Calculated properties

PBEsol+D3(BJ) gives monoclinic Al₄PSb₂As (space group #6) an E_form of -0.21 eV/atom.
DFT (PBEsol) predicts that hexagonal Pt₂Ge (space group #194) (remark: doubtful) has an E_form of -0.24 eV/atom.
DFT (PBEsol) gives orthorhombic GeBi₂SeTe₃ (space group #44) an E_form of -0.10 eV/atom.
r2SCAN meta-GGA gives monoclinic HfTiWSi₆ (space group #3) an E_form of -0.42 eV/atom.
r2SCAN+rVV10 predicts that tetragonal GeSnO₂ (space group #99) (remark: doubtful: it includes the strain energy of another functional's geometry) has an E_form of -1.29 eV/atom.
DFT-LDA predicts that tetragonal LuAu₂ (space group #139) (remark: doubtful: it includes the strain energy of another functional's geometry) has an E_form of -0.88 eV/atom.
DFT (PBEsol) gives rock-salt ZrN (space group Fm-3m) an E_form of -1.97 eV/atom. Experimentally, ZrN (Fm-3m) has a formation enthalpy of -365.3 kJ/mol (298 K, NIST-JANAF thermochemical tables).
DFT-LDA predicts that orthorhombic Sc₂AlN₃ (space group #71) has an E_form of -2.06 eV/atom.
optB86b-vdW gives CuGaSTe (space group Amm2) (remark: doubtful: it includes the strain energy of another functional's geometry) an E_form of -0.34 eV/atom.
DFT (PBE) predicts that cubic RbLiSe (space group #216) has an E_form of -0.87 eV/atom.
DFT (PBEsol) gives trigonal Sn₃SeTe₂ (space group #164) an E_form of -0.34 eV/atom.
PET-OMat-S (machine-learned potential) gives monoclinic NbMo₃Te₈ (space group #6) (remark: doubtful: it includes the strain energy of another functional's geometry) an E_form of -0.28 eV/atom.
r2SCAN+rVV10 predicts that rhombohedral GaAlNSb (space group #160) has an E_form of -0.17 eV/atom.
r2SCAN meta-GGA predicts that orthorhombic Ba₃ZrNb₂O₉ (space group #65) has an E_form of -3.32 eV/atom.
DFT-LDA gives rhombohedral Lu₄Ti₃O₁₂ (space group #148) (remark: doubtful: it includes the strain energy of another functional's geometry) an E_form of -3.64 eV/atom.
DFT (PBE) gives orthorhombic Lu₂FeC₄ (space group #72) an E_form of -0.33 eV/atom.
DFT (PBE) gives tetragonal Sr₂NbTiO₆ (space group #123) (remark: doubtful: it includes the strain energy of another functional's geometry) an E_form of -2.98 eV/atom.
DFT-LDA gives a sheet of CdO (remark: doubtful) an E_form of -0.84 eV/atom.
DFT (PBEsol) predicts that Ba3SrSn2O8 (space group Amm2) has an E_form of -2.49 eV/atom.
WC gives GeSiS4 (space group I-4) an E_form of -0.50 eV/atom.
DFT (PBEsol) predicts that tetragonal FeNi₂ (space group #139) has an E_form of -0.04 eV/atom.
MACE-MPA-0 (machine-learned potential) gives CoNi6Al (space group P4/mmm) an E_form of -0.20 eV/atom.
r2SCAN meta-GGA gives tetragonal Zn₃SSe₂ (space group #119) an E_form of -0.88 eV/atom.
DFT (PBE) predicts that hexagonal LiHgSn (space group #194) has an E_form of -0.16 eV/atom.